DFT results

[SevenNet-l3i5 (machine-learned potential)] RbBe2BO3F2 (#155): average volume per atom = 13.2 Å3/atom; vs measured: volume = 12.53 Å³/atom (293 K, diffraction)
[PBE] SrSn2Sb2 (#164): calculated band-gap energy = 0.00 eV
[SevenNet-l3i5 (machine-learned potential)] Ba2SnRuO6 (#123): average volume per atom = 14.1 Å3/atom
[LDA] VFe2Co (#123), uniaxially strained by +0.75% along [100] (remark: doubtful): mean density of states in a window of roughly ±0.2 eV centred on E_F = 1.064 states/eV per atom, avg. Fermi velocity v_F = 2.042 10⁵ m/s, electron spin polarization in an energy window around E_F = -67.16 %, highest spin moment of any atom = 1.669 μB
[PBE] MgMnF4 (#65), uniaxially strained by +3% along [010]: magnetic moment = 0.83 μB per atom
[PBE+D3(BJ)] WTi3S3Se5 (#6): ρ = 5.748 g/cm³, average nearest-neighbor distance ⟨d_NN⟩ = 2.459 Å, lattice parameter a = 5.827 Å, length of lattice vector b = 3.336 Å, unit-cell edge length c = 12.16 Å, lattice parameter β (conventional cell) = 90.80 degrees
[PET-OMAD-S (machine-learned potential)] MnCo2 (P-3m1), at 5 GPa (remark: without LO-TO splitting): top zone-centre optical mode = 332 cm^-1
[PET-OMat-S+D3(BJ) (machine-learned potential)] WMoSe4 (#187), biaxially strained by +1.5% in the (0001) plane: average volume per atom = 20.3 Å3/atom
[PET-OMAD-S+D3(BJ) (machine-learned potential)] Mo2S3Se (#156), +3.6% shear deformation between [11-20] and [0001]: softest optical mode frequency at q = 0 (negative if unstable) = 32.94 cm^-1
[PBEsol] spinel Sn3N4: relative energy E_rel (reference: P31c structure) = -151.5 meV per atom
[SevenNet-0 (machine-learned potential)] HfZr2Ti2N5 (I4/mmm), +2.4% biaxial strain in the (110) plane: average volume per atom = 11.6 Å3/atom
[PBEsol] Al3As2Sb (Imm2), +2% biaxial strain in the (001) plane: E_strained − E_unstrained = 5.651 meV per atom, direction-averaged in-plane stress σ_ip (positive for tension) = 1.802 GPa